Computed values

With HSE12s, we obtain for In8PbSn (space group C2/m) (-2.4% isotropic strain within the (010) plane) a density of states N(E) averaged over approximately EF ± 0.2 eV of 0.419 states/eV per atom and a mean in-plane stress (negative in compression) of -0.543 GPa.
Calculations on Rb2CaThTe4 (space group P2/m) with MACE-MPA-0 (machine-learned potential) yield a volume of 40 Å^3/atom.
Calculations on L10 PtV (+1.5% isotropic strain within the (100) plane) with HSE12s yield a lowest zone-center optical phonon frequency (negative if imaginary) of 162.7 cm-1.
Calculations on LiPd7 (space group Fm-3m) with DFT-PBEsol yield a density of states N(E) averaged over approximately EF ± 0.2 eV of 1.482 states/eV per atom.
Calculations on orthorhombic magnesium silicon nitride with r2SCANh yield a calculated minimum direct band gap of 5.937 eV. As measured, MgSiN2 (Pna21) has a smallest direct gap of 6.35 eV (film, optical transmittance).
Calculations on CsPbCl3 (space group I4/mcm) (on the lattice of CsPbBr3) with DD-r2SCANH yield a calculated bandgap energy of 4.4 eV.
With PET-MAD-S 1.6 (machine-learned potential), we obtain for Ga6P2AsSb3 (space group P3m1) (+3.6% uniaxial strain along [0001], other dimensions held) a lowest zone-center optical phonon frequency (negative if imaginary) of 34.67 cm-1.
Calculations on CdP2Sr2 (space group Cmc21) with DFT-PBEsol yield a directional harmonic mean hole mass ⟨1/mh*⟩⁻¹ of 0.326 m_0, a Hill-averaged shear modulus GH of 30.11 GPa, a polycrystalline Young's modulus (Hill) of 74.91 GPa, a Poisson's ratio (Voigt–Reuss–Hill average) of 0.244 and a polycrystalline P-wave velocity of 4.470 km/s.
With r2SCAN+D3(BJ), we obtain for Al2CdO6Sn (space group P-3m1) a volume of 12 Å^3/atom.
Calculations on SrZnPt2Sn (space group I-4m2) with DFT (LDA) yield a density of states N(E) averaged over approximately EF ± 0.2 eV of 0.442 states/eV per atom.
Calculations on CuNiPtSc (space group Pmmm) with mBEEF yield a density of states N(E) averaged over approximately EF ± 0.2 eV of 0.230 states/eV per atom and an average Fermi velocity of 4.208 10⁵ m/s.
Calculations on Cd3Se3TeZn (space group Cm) with Stillinger-Weber (force field) yield a Hill-averaged shear modulus GH of 28.48 GPa, a polycrystalline Young's modulus (Hill) of 72.84 GPa, a Poisson's ratio (Voigt–Reuss–Hill average) of 0.279, a polycrystalline P-wave velocity of 4.028 km/s, a polycrystalline transverse sound velocity of 2.231 km/s and a Debye temperature from elastic constants of 244.2 K.